DFT results

1. (10-10) rhombohedral Sc<sub>4</sub>PtCu<sub>2</sub>Ga surface in #166, 6.6 Å thin film: hybrid DFT (HSE06) calculated E<sub>g</sub> 0.00 eV
2. (10-10) trigonal Y<sub>2</sub>HfN<sub>3</sub> surface in #164, 8.6 Å thin film: hybrid DFT (HSE06) calculated E<sub>g</sub> 0.00 eV
3. ordered Hf<sub>0.5</sub>Zr<sub>0.5</sub>SnS<sub>4</sub>, (100) slab, about 12 Å thick, with selenium in place of the outermost sulfur: HISS calculated E<sub>g</sub> 1.45 eV
4. (1 0 0) monoclinic Al<sub>6</sub>P<sub>5</sub>Sb surface in #5, 11.8 Å thin film: HISS calculated E<sub>g</sub> 1.82 eV
5. orthorhombic Mg<sub>4</sub>Sn<sub>3</sub> in #71: HSEsol calculated E<sub>g</sub> 0.00 eV
6. trigonal Rh<sub>2</sub>In<sub>2</sub>Sn in #164: v2-sregTM calculated E<sub>g</sub> 0.00 eV
7. La3GeS2 in P-3m1, (11-20) surface, 10.6 Å film: DFT (r2SCAN) calculated E<sub>g</sub> 0.00 eV
8. monoclinic PdV<sub>2</sub>S<sub>2</sub>Se<sub>4</sub> in #12, freestanding sheet, 1L: DFT (LDA) calculated E<sub>g</sub> 0.00 eV
9. ScInO in R-3m, (10-11) surface, 5.9 Å film: hybrid DFT (HSE06) calculated E<sub>g</sub> 0.00 eV
10. perite PbBiO<sub>2</sub>Cl: hybrid DFT (HSE06) calculated E<sub>g</sub> 3.16 eV; vs experimental value: optical gap 2.45 eV (at an unstated temperature, by diffuse reflectance, on a powder)
11. CoPd2Ni4 in R3m, (11-20) surface, 6.4 Å film: DFT-PBEsol calculated E<sub>g</sub> 0.00 eV
12. MoRuNi, (010) slab, about 8 Å thick, orientation given in the ordered crystal's axes, with iridium in place of the outermost nickel: hybrid DFT (HSE06) calculated E<sub>g</sub> 0.00 eV